crystal; symmetry; system; functional; remark; result; measured
HgCuZr4; P4/mmm; (101) face, film thickness 6.2 Å; SevenNet-l3i5 (machine-learned potential); -; surface energy 1.14 J/m2; -
Sn2CuAu; P3m1; -; PBEsol; -; formation energy -0.15 eV/atom; -
AlBAs2; R3m; (11-20) surface, 5.5 Å film; r2SCAN; doubtful: it includes the strain energy of another functional's geometry; surface energy 0.69 J/m2; -
Al3InP4; P-43m; -; HSE06; -; calculated band gap 2.53 eV; -
WC-type molybdenum phosphide; -; -; r2SCAN; doubtful: it includes the strain energy of another functional's geometry; formation energy -0.70 eV/atom; -
zero-dimensional perovskite tetracesium lead hexabromide; R-3c; -; PBE; -; volume 45.7 Å³/atom; volume = 42.84 Å³/atom (diffraction)
Ge3Si; P3m1; (11-20) face, H-capped slab of thickness 10.0 Å; HSE06; -; ionization potential 4.95 eV; -
CrLiPBr; P3m1; Te_{Br}, substitution level 1/9; PBEsol; -; substitution energy 1.38 eV; -
Al7P2As2Sb3; R3m; -; PBEsol+D3; doubtful: it includes the strain energy of another functional's geometry; formation energy -0.28 eV/atom; -
zinc telluride; -; -; HSE06; -; calculated band gap 2.00 eV; band gap = 2.3 eV (300 K)
L12 PdFe3; Pm-3m; (111) face, film thickness 8.6 Å; PBE; -; surface energy 1.84 J/m2; -
Nb3S4; P63/m; neutral He_{i}, cell size N_atoms = 28; r2SCAN; -; density of states within about 0.4 eV of the Fermi level 0.401 states/eV per atom; -
CoNi2Si6; Immm; (001) surface, 17.0 Å film; LDA; -; density of states within about 0.2 eV of the Fermi level 0.169 states/eV per atom; -
gamma-germanium nitride; Fd-3m; -; PET-OMat-S+D3(BJ) (machine-learned potential); -; volume 10.0 Å³/atom; -
Ti2CN; Pmmn; O_{N}, substitution level 1/8; r2SCAN; -; substitution energy -1.98 eV; -
zirconium titanate; Cm; substitutional vanadium on the titanium site (4-fold site), 25% V-doped; r2SCAN; -; "net spin moment of the cell 1 μB; largest spin moment on one atom 0.982 μB"; -
silver; -; (001) face, film thickness 18.2 Å; rev-vdW-DF2; doubtful: it includes the strain energy of another functional's geometry; surface energy 1.05 J/m2; Ag (Fm-3m): mean surface energy = 1.14 J/m² (crystal-vapour)
MgZnF4; Cmmm; -; HSE06@PBE; -; calculated band gap 7.31 eV; -
GST; P-1; (100) face, film thickness 10.2 Å; PBEsol; -; surface energy 0.25 J/m2; -
In2Ga2P3As; R3m; (11-20) surface, 6.1 Å film; PBE; -; electron affinity 4.65 eV; -
sodium carbide; I41/acd; (110) face, film thickness 11.9 Å; LAK; doubtful: it includes the strain energy of another functional's geometry; surface energy 0.53 J/m2; -
RhLi4H4; I4/m; (001) face, film thickness 6.0 Å; PBEsol; -; surface energy 0.73 J/m2; -
YLaGeI2; R3m; two-dimensional structure, 2 ML; revPBE; doubtful; electron affinity 4.57 eV; -
α-quartz silica; -; -; PBE; doubtful: it includes the strain energy of another functional's geometry; formation energy -2.68 eV/atom; formation enthalpy = -910.94 kJ/mol (alpha quartz)